DFT results

* CuYTe2 (copper yttrium telluride) (I-42d), keeping the CuInTe2 lattice: DFT (r2SCAN) (remark: without LO-TO splitting) highest-frequency Γ mode without LO–TO splitting 205 1/cm
* SbS2 (C2/m), biaxially strained by -0.5% in the (001) plane: HSE06+D3(BJ) (remark: without LO-TO splitting) highest-frequency Γ mode without LO–TO splitting 517 1/cm
* wurtzite BP, biaxially strained by +2.25% in the (11-20) plane: WC (remark: without LO-TO splitting) highest-frequency Γ mode without LO–TO splitting 801 1/cm; vs observed: unstrained BP (zinc blende, F-43m): highest zone-centre phonon = 794 cm⁻¹ (300 K, Raman scattering)
* SrGa2Se2Te2 (Cccm): DFT-PBEsol (remark: without LO-TO splitting) highest-frequency Γ mode without LO–TO splitting 260 1/cm
* In4Au4BiSb3 (indium gold bismuth antimonide) (P-43m): DFT-PBEsol (remark: without LO-TO splitting) highest-frequency Γ mode without LO–TO splitting 138 1/cm
* CdSn3S4 (P4/mmm): PET-OMat-S (machine-learned potential) (remark: without LO-TO splitting) highest-frequency Γ mode without LO–TO splitting 230 1/cm
* Sc3TiN4 (scandium titanium nitride) (Cmmm): hybrid DFT (HSE06) (remark: without LO-TO splitting) highest-frequency Γ mode without LO–TO splitting 686 1/cm
* MgCd3Hg2Te6 (magnesium cadmium mercury telluride) (P3m1), uniaxial strain ε = +1.2% along [1-100]: DFT (r2SCAN) (remark: without LO-TO splitting) highest-frequency Γ mode without LO–TO splitting 259 1/cm
* TiTaCu intermetallic (P4/nmm): hybrid DFT (HSE06) (remark: without LO-TO splitting) highest-frequency Γ mode without LO–TO splitting 256 1/cm
* HfSnSe2Te2 (C2/m), biaxially strained by +2% in the (100) plane: rev-vdW-DF2 (remark: without LO-TO splitting) highest-frequency Γ mode without LO–TO splitting 184 1/cm
* TaPd2Ni intermetallic (P4/mmm): PET-OMat-S (machine-learned potential) (remark: without LO-TO splitting) highest-frequency Γ mode without LO–TO splitting 210 1/cm
* InAl3P2Sb2 (Cm), sheared by +0.75% between the [010] and [001] axes: SevenNet-0 (machine-learned potential) (remark: without LO-TO splitting) highest-frequency Γ mode without LO–TO splitting 366 1/cm